Computed values

Mn3InC (Pm-3m) | DFT (r2SCAN) | G-modulus: 69 GPa | Young's modulus: 173 GPa
rhombohedral In$_{3}$Te (R-3m, No. 166) | r2SCAN+rVV10 | G-modulus: 19 GPa | Young's modulus: 49 GPa
rhombohedral Pt$_{3}$Mg$_{2}$O$_{8}$ (R-3m, No. 166) | DFT (r2SCAN) | G-modulus: 43 GPa | Young's modulus: 119 GPa
RbZnBi (P63/mmc) | r2SCAN+rVV10 | G-modulus: 17 GPa | Young's modulus: 41 GPa
monoclinic GaMgAgTe$_{3}$ (Cm, No. 8) | DFT (r2SCAN) | G-modulus: 15 GPa | Young's modulus: 40 GPa
cubic SnTaTi$_{2}$ (Fm-3m, No. 225) | DFT (r2SCAN) | G-modulus: 47 GPa | Young's modulus: 126 GPa
chalcopyrite CuInSe2 (I-42d) | DFT (r2SCAN) | G-modulus: 23 GPa | Young's modulus: 62 GPa; vs experiment: shear modulus 21.81 GPa (polycrystal, 295 K, from pulse-echo speeds of sound), Young's modulus 68.8 GPa (chalcopyrite, ultrasound)
stannite ZnCu$_{2}$GeSe$_{4}$ | DFT (r2SCAN) | G-modulus: 30 GPa | Young's modulus: 79 GPa
tetragonal FeSb$_{2}$O$_{6}$ (P4$_{2}$/mnm, No. 136) | DFT (r2SCAN) | G-modulus: 97 GPa | Young's modulus: 250 GPa
monoclinic ZrS$_{3}$ (P2$_{1}$/m, No. 11) | r2SCAN+U+rVV10 | G-modulus: 26 GPa | Young's modulus: 65 GPa
rhombohedral Mo$_{6}$CsTe$_{7}$ (R-3, No. 148) | DFT (r2SCAN) | G-modulus: 10 GPa | Young's modulus: 26 GPa
Ba4Ta4O11 (P4/mmm) | DFT (r2SCAN) | G-modulus: 93 GPa | Young's modulus: 236 GPa